DFT results

[r²SCAN-L] Al3Ga2PdLi3 in P-62m: V/N = 15.3 A^3/atom
[r²SCAN] Zn2Fe2LaC in P4/mmm (remark: doubtful: the run may have ended in a false, metastable or unconverged electronic or spin state): DOS near EF (about ±0.2 eV) = 0.612 states/eV per atom, degree of spin polarisation around EF = -35.35 %, largest local magnetic moment (spin contribution) = 2.467 Bohr magnetons
[HSE] Ni3Co4Pt3 in P3m1: computed band gap = 0.00 eV
[v2-sregTM] ScGe3BiTe6 in R3m, at 6 GPa (remark: doubtful: the average over energy may be far from the value at the Fermi level itself, and can even change the other way): DOS near EF (about ±0.4 eV) = 0.272 states/eV per atom
[MACE-MPA-0 (machine-learned potential)] In2B3N5 in I-4m2 (remark: doubtful: the cell is unstable against strain in DFT): C44 = 2.73 GPa, Poisson's ratio (Hill) = 0.418
[DFT-LDA] Nb2SrLi2O7 in I4/mmm: computed band gap = 1.52 eV
[HSE] AgPdSrAsSb in P4/nmm, keeping the SrPdCuAsSb lattice: computed band gap = 0.00 eV
[optPBE-vdW] V2Y2O7 in Fd-3m: DOS near EF (about ±0.4 eV) = 0.480 states/eV per atom, degree of spin polarisation around EF = 98.29 %, largest local magnetic moment (spin contribution) = 1.011 Bohr magnetons
[r²SCAN] PdTiGe in Pnma, uniaxial [001] strain of -0.5%: strain-induced change in total energy = 0.272 meV per atom, axial stress under uniaxial loading (tensile positive) = -1.111 GPa
[evGW0@r²SCAN] chalcopyrite ZnSiP2 in I-42d, biaxially strained by -2.4% in the (110) plane: computed band gap = 1.73 eV [expt.: ZnSiP2 (chalcopyrite, I-42d): band gap 2.1 eV (earlier experiments on single crystals)]
[TM] Sc3Y3C2 in C2/m, C2/m chemical order, 50% hetero-pairs (remark: doubtful: it includes the strain energy of another functional's geometry): energy relative to the ordered C2 structure = -0.919 meV per atom
[mBEEF] chalcopyrite MgSiAs2: formation energy from the elements = -0.42 eV/atom